DFT results

CsAu (space group Pm-3m) by PET-OMAD-S (machine-learned potential) -> volume 36.0 Å3/atom [expt.: volume = 38.71 Å³/atom (diffraction)]
CdSiN2 (space group R3m), at 16 GPa by PBE+D3 (remark: without LO-TO splitting) -> maximum zone-center phonon frequency (no LO-TO splitting) 1146 cm⁻¹
Ni3La7 (space group P63mc), +4.5% shear strain between [11-20] and [0001] by DFT (r2SCAN) -> mean density of states in a window of roughly ±0.4 eV centred on EF 1.025 states/eV per atom, E_strained − E_unstrained 1.748 meV atom⁻¹, tangential stress 0.429 GPa
Co9MoTa2 (space group R-3m), +1.6% uniaxial strain along [0001] by EAM (force field) -> volume 12.3 Å3/atom
cobalt monoaluminide (CoAl) (space group R-3m) by RPBE -> E_f -0.23 eV per atom [expt.: CoAl (CsCl type, Pm-3m): formation enthalpy = -26.4 kcal/mol]
ZnNa2GeO4 (space group P-3m1) by PET-OMat-S (machine-learned potential) (remark: without LO-TO splitting) -> maximum zone-center phonon frequency (no LO-TO splitting) 548 cm⁻¹
Al5In2BN8 (space group P3m1) by PW91 -> computed band gap 0.92 eV
GaInSb2 (space group P3m1) by PET-OMat-S (machine-learned potential) -> E_f -0.10 eV per atom
ZnCdTe2 (space group Pmn21) by DFT-PBE (remark: without LO-TO splitting) -> maximum zone-center phonon frequency (no LO-TO splitting) 166 cm⁻¹
PtNi2Cu4 (space group R3m) by PET-OMat-S (machine-learned potential) -> C44 54.15 GPa
MoWTe4, two-dimensional structure by DFT (LDA) -> EA 3.92 eV
AlGa (space group C2/m) by DFT (r2SCAN) (remark: doubtful: the k-mesh, or the interpolation on it, may be too coarse) -> mean density of states in a window of roughly ±0.2 eV centred on EF 0.359 states/eV per atom
VGeSi (space group P4mm) by MACE-MPA-0 (machine-learned potential) -> E_f -0.26 eV per atom
α-Si3N4 (space group P31c), -1.2% biaxial strain in the (0001) plane by SevenNet-0+D3(BJ) (machine-learned potential) -> volume 10.3 Å3/atom [expt.: unstrained Si3N4 (P31c): volume = 10.49 Å³/atom (diffraction)]
rutile titanium(IV) oxide (space group P42/mnm), +3% shear strain between [001] and [100] by HSE03 -> computed lowest direct band-gap energy E_dir 3.087 eV [expt.: unstrained TiO2 (rutile, P42/mnm): smallest direct gap = 3.2 eV]
Al4Ni2CoCu (space group Pmmm), +2% uniaxial strain along [010] by PW91 -> mean density of states in a window of roughly ±0.2 eV centred on EF 0.458 states/eV per atom
bismuth triselenide (Bi2Se3), two-dimensional structure by PBEsol+D3(BJ) -> EA 4.95 eV
2H-carborundum (space group P63mc), started as wurtzite by DFT-PBEsol -> structural energy difference relative to the P3m1 form -531.3 meV atom⁻¹
MoVTaO8 (space group P1), P1 order with 80% unlike pairs by r2SCAN+rVV10 -> volume 13.2 Å3/atom
NbTa2TiC4 (space group P2/m), +1.6% uniaxial strain along [010] by DFT-PBE -> lattice parameter a 5.429 Å, lattice parameter b 3.196 Å, unit cell dimension c 5.435 Å, ρ 10.30 g cm⁻³, mean nearest-neighbor separation 2.216 Å, shortest center-to-vertex distance in the C coordination polyhedron 2.208 Å
molybdenum(IV) selenide (MoSe2), two-dimensional structure by DFT-PBEsol -> mean 2D Young's modulus 113.5 N/m
Ga2InP3 (space group I-4m2) by DFT-PBEsol -> electron effective mass m* 0.10 mₑ
SnTi2 (space group P63/mmc), -0.5% biaxial strain in the (0001) plane by DFT-PBEsol -> computed band gap 0.00 eV
TaW2Mo (space group C2/c) by r2SCAN+rVV10 -> computed band gap 0.00 eV
MoSSe (space group P-6m2), P-6m2 order with 30% unlike pairs by PBE+D3(BJ) -> ρ 6.211 g cm⁻³, mean nearest-neighbor separation 2.464 Å
V2Ti4MoN7 (space group R3m) by DFT-PBEsol -> mean density of states in a window of roughly ±0.4 eV centred on EF 0.532 states/eV per atom
hafnium titanate (HfTiO4) (space group Pc), -1.5% biaxial strain in the (010) plane by DFT-PBEsol (remark: doubtful) -> electron effective mass m* 3.12 mₑ
ZnCdMgO3 (space group Cm) by MACE-MPA-0 (machine-learned potential) -> volume 13.7 Å3/atom
TiMoSe4 (space group P-6m2), on the lattice of WMoSe4 by PBE+D3(BJ) -> computed band gap 0.00 eV
Ti3ZrO8 (space group P-4m2), at 4 GPa by DFT-PBE -> computed band gap 2.05 eV
SnSi2GeO8 (space group C2) by PET-OMat-S (machine-learned potential) -> frequency of the lowest Γ-point optical mode (negative values denote imaginary frequencies) 74.57 cm⁻¹
NbTaAsP (space group Pmm2), +1.5% biaxial strain in the (001) plane by DFT-PBE (remark: doubtful) -> mean density of states in a window of roughly ±0.2 eV centred on EF 0.105 states/eV per atom